Calculated properties

According to GW (G0W0 from r²SCAN), Na on the K site (Na_{K}) in PbMgKCs (space group Ama2, orthorhombic) (sublattice concentration 1/8) has a calculated largest energy gap near the Fermi level of 0.221 eV and a calculated highest occupied to lowest unoccupied eigenvalue gap of 0.221 eV.

According to HSE06, Co on the Rh site (Co_{Rh}) in BiRhMg2O6 (space group R3, rhombohedral) (sublattice concentration 1/4) (remark: doubtful) has a calculated largest energy gap near the Fermi level of 1.215 eV.

At the LDA level, a sheet of AsP shows a calculated largest energy gap near the Fermi level of 1.656 eV and a calculated highest occupied to lowest unoccupied eigenvalue gap of 1.656 eV.

According to HSE06+D3, Mn substituting for Sb (3-fold site) in Sb2AsS2 (space group C2/m) (1 in 12) has a calculated largest energy gap near the Fermi level of 0.355 eV, a calculated highest occupied to lowest unoccupied eigenvalue gap of 0.355 eV, a total spin magnetic moment of the cell of 4 μ_B and a largest local spin magnetic moment μ_spin of 4.347 μ_B.

At the PBEsol level, a neutral H interstitial in CsGeO6I (space group P312) (27-atom cell) (remark: doubtful) shows a calculated largest energy gap near the Fermi level of 1.593 eV.

According to LAK, Br on the S site (Br_{S}) (site 8 of 10) in Ti2ZrHf2S10 (space group P3m1, trigonal) (sublattice concentration 1/30) (remark: doubtful: the moment doesn't fit the electron count, so bands are partly filled on this k-mesh) has a calculated largest energy gap near the Fermi level of 0.410 eV and a calculated highest occupied to lowest unoccupied eigenvalue gap of 0.000 eV.

At the r2SCAN level, Hg on the Cd site (Hg_{Cd}) (site 4 of 7) in Cd7SSe2Te4 (space group Cm, monoclinic) (sublattice concentration 1/14) shows a calculated largest energy gap near the Fermi level of 0.730 eV and a calculated highest occupied to lowest unoccupied eigenvalue gap of 0.730 eV.

At the PBEsol level, zinc monoxide (space group Pm-3n, cubic) shows a calculated largest energy gap near the Fermi level of 0.997 eV and a calculated highest occupied to lowest unoccupied eigenvalue gap of 0.997 eV. Experimentally, ZnO (hexagonal) has a band gap of 3.3 eV (298 K, direct, approximate).

According to PBEsol, a neutral missing Al atom (V_{Al}) in AlGaScN3 (space group P63mc, hexagonal) (cell size N_atoms = 36) (remark: doubtful: the moment doesn't fit the electron count, so bands are partly filled on this k-mesh) has a calculated largest energy gap near the Fermi level of 1.933 eV and a calculated highest occupied to lowest unoccupied eigenvalue gap of 0.000 eV.

At the HSE06 level, As on the Se site (As_{Se}) (site 2 of 4) in Zn5CdS2Se4 (space group P1, triclinic) (sublattice concentration 1/8) shows a calculated largest energy gap near the Fermi level of 1.975 eV and a calculated highest occupied to lowest unoccupied eigenvalue gap of 0.000 eV.

According to MN12-SX, Cs2NiBrCl5 (space group I4mm) has a calculated largest energy gap near the Fermi level of 3.924 eV and a calculated highest occupied to lowest unoccupied eigenvalue gap of 1.673 eV.

According to HSE06, Sb on the Si site (Sb_{Si}) in high-pressure clinoenstatite (magnesium metasilicate) (sublattice concentration 1/12) has a calculated largest energy gap near the Fermi level of 2.557 eV, a calculated highest occupied to lowest unoccupied eigenvalue gap of 1.886 eV, a total spin magnetic moment of the cell of 1 μ_B and a largest local spin magnetic moment μ_spin of 0.360 μ_B. In the lab, undoped MgSiO3 (enstatite, Pbca) shows a band gap of 8.8 eV (300 K, normal-incidence specular reflectance).

According to LDA, B8PAs6Sb (space group Cm) has a calculated largest energy gap near the Fermi level of 0.936 eV and a calculated highest occupied to lowest unoccupied eigenvalue gap of 0.936 eV.

At the CAM-B3LYP level, AlIn7P2As6 (space group Pmm2, orthorhombic) shows a calculated largest energy gap near the Fermi level of 3.237 eV and a calculated highest occupied to lowest unoccupied eigenvalue gap of 3.237 eV.

According to PBEsol, a neutral missing Na atom (V_{Na}) (site 2 of 2) in InTlNa2S4 (space group P2/m, monoclinic) (cell size N_atoms = 32) (remark: doubtful: the moment doesn't fit the electron count, so bands are partly filled on this k-mesh) has a calculated largest energy gap near the Fermi level of 0.835 eV and a calculated highest occupied to lowest unoccupied eigenvalue gap of 0.000 eV.

At the DD-r²SCANH level, cubic perovskite strontium metasilicate shows a calculated largest energy gap near the Fermi level of 6.298 eV and a calculated highest occupied to lowest unoccupied eigenvalue gap of 6.298 eV.

At the PBEsol level, CuScBaS3 (space group Cmcm, orthorhombic) shows a calculated largest energy gap near the Fermi level of 0.715 eV and a calculated highest occupied to lowest unoccupied eigenvalue gap of 0.715 eV. In experiments on it, the band gap is 2.06 eV (powder, diffuse reflection spectroscopy).

According to PBEsol, a neutral K interstitial in KTiPSe5 (space group P-1) (32-atom cell) (remark: doubtful: two programs disagree under PBEsol) has a calculated largest energy gap near the Fermi level of 0.780 eV.

At the PBE0-1/3 level, SnGe11 (space group P31m, trigonal) shows a calculated largest energy gap near the Fermi level of 1.513 eV and a calculated highest occupied to lowest unoccupied eigenvalue gap of 1.513 eV.

According to HSE06, neutral O at an interstitial site (O_{i}) in AgMg2F5 (space group Cmcm, orthorhombic) (cell size N_atoms = 48) (remark: doubtful) has a calculated largest energy gap near the Fermi level of 2.546 eV, a calculated highest occupied to lowest unoccupied eigenvalue gap of 2.546 eV, a total spin magnetic moment of the cell of 2 μ_B and a largest local spin magnetic moment μ_spin of 1.226 μ_B.

According to HSE06, S on the O site (S_{O}) (6-fold site) in PtCa6O8 (space group Fm-3m, cubic) (sublattice concentration 1/32) has a calculated largest energy gap near the Fermi level of 3.598 eV and a calculated highest occupied to lowest unoccupied eigenvalue gap of 3.598 eV.

According to PBEsol, a neutral missing Hf atom (V_{Hf}) in a sheet of ZrHf2S2Se4 (cell size N_atoms = 27) (remark: doubtful: the cell, or its vacuum, may be too small for this result) has a calculated largest energy gap near the Fermi level of 0.673 eV and a calculated highest occupied to lowest unoccupied eigenvalue gap of 0.064 eV.

According to DD-r²SCANH, Zn on the vanadium site (Zn_{V}) in VTaO5 (space group Pnma, orthorhombic) (sublattice concentration 1/4) (remark: doubtful) has a calculated largest energy gap near the Fermi level of 1.595 eV.

At the r²SCAN+rVV10 level, Cd on the Tl site (Cd_{Tl}) (site 1 of 2) in Tl3FrI4 (space group Cmmm, orthorhombic) (sublattice concentration 1/12) shows a calculated largest energy gap near the Fermi level of 1.794 eV and a calculated highest occupied to lowest unoccupied eigenvalue gap of 0.536 eV.